How well do first-principles methods describe Rb3SbS4 (Pnma)?

Volume
- calculated, r²SCAN+rVV10: 32.03 Å³/atom
- expt.: 32.73 Å³/atom (diffraction)